In2GeSiO7 (Pm, no. 6), on the lattice of Y2GeSiO7 | DFT-r2SCAN | computed band gap: 1.9 eV
Zn5CdSTe5 (P3m1, no. 156) | DFT-r2SCAN | computed band gap: 0.7 eV
Al3B4N7 (Cm, no. 8), at 6 GPa | r2SCAN+rVV10 | longest distance from N to its first shell of neighbours: 1.577 Å | change in volume: -11.06 %
LaGe2 (lanthanum digermanide) (P6/mmm, no. 191) | DFT-PBEsol | volume: 23 Å³/atom
TaTi3Si4 (Pmmm) | PET-OMat-S (machine-learned potential) (remark: without LO-TO splitting) | top optical phonon: 381 cm-1
alpha-cesium chloride, +1.5% biaxial strain in the (111) plane | DFT-PBEsol | energy relative to the unstrained cell: 1.315 meV/atom | mean in-plane stress, positive in tension: 0.465 GPa
Re3Mo (P6_3/mmc, no. 194) | revPBE (remark: doubtful: it includes the strain energy of another functional's geometry) | energy relative to the Pmm2 structure: -2.24 meV/atom
Pt3GeSe4, ultrathin sheet | optB88-vdW (remark: doubtful) | ionization energy: 5.7 eV
AlScYN3 (P3m1, no. 156) | DFT-PBE (remark: doubtful: it includes the strain energy of another functional's geometry) | energy of formation: -1.4 eV/atom
MgC2 (I4/mmm) | LAK | computed smallest direct gap: 4.069 eV
β-tungsten diphosphide | DFT-r2SCAN | density of states within about 0.2 eV of the Fermi level: 0.169 states/eV per atom | energy relative to the C2/m structure: -24.64 meV/atom
ZnMg4O5 (I4/m, no. 87) | revPBE | computed smallest direct gap: 3.447 eV
TiO2-II (Pbcn), -1.5% uniaxial strain along [001], other dimensions held | r2SCAN0 | computed smallest direct gap: 5.414 eV; vs experiment: unstrained TiO2 (anatase, I41/amd): smallest direct gap 3.5 eV
MoN (molybdenum mononitride) (P6_3/mmc, no. 194), -1.6% biaxial strain in the (0001) plane | PET-OMAD-S (machine-learned potential) | energy relative to the unstrained cell: 9.637 meV/atom | mean in-plane stress, positive in tension: -10.16 GPa
antifluorite rubidium oxide | DFT-PBEsol | volume: 25 Å³/atom; vs experiment: volume 25.52 Å³/atom (diffraction)
GaAlCu2O4 (P-3m1, no. 164) | DFT-PBE | shear modulus (Hill average): 67.84 GPa | Young's modulus (Hill average): 178.2 GPa | elastic constant C11: 250.5 GPa | elastic constant C12: 77.42 GPa | elastic constant C13: 88.43 GPa
HfZnF6 (Fm-3m, no. 225) | DFT-PBE | volume: 17 Å³/atom
WCoBa2S6 (Fm-3m, no. 225), at 8 GPa | DFT-PBE | volume: 20 Å³/atom
Co2NiSi6 (I4/mmm), +2% uniaxial strain along [110] | WC | density of states within about 0.2 eV of the Fermi level: 0.254 states/eV per atom
Ga2AlNSb2 (I-4m2), on the lattice of Ga2AlNAs2 | DFT-PBE | mean distance to the nearest neighbour: 2.259 Å | mean distance from the Sb site to its 4 nearest neighbours: 2.495 Å
MoWN2 (P-3m1, no. 164), +0.75% shear strain between [0001] and [1-100] | PET-OMat-S (machine-learned potential) | energy relative to the unstrained cell: 0.562 meV/atom | shear stress: 2.221 GPa
fluorite thorium dioxide, -2% biaxial strain in the (001) plane | PBEsol+D3(BJ)-ATM | energy relative to the unstrained cell: 15.15 meV/atom | mean in-plane stress, positive in tension: -8.752 GPa
Ti2HfSr3O9 (P4/mmm, no. 123), +4.5% shear strain between [100] and [001] | MACE-MPA-0 (machine-learned potential) | shear stress: 4.317 GPa
AlGaInN3 (Cm, no. 8), +2.4% biaxial strain in the (010) plane, other dimensions held | HSE06@PBE | computed band gap: 1.9 eV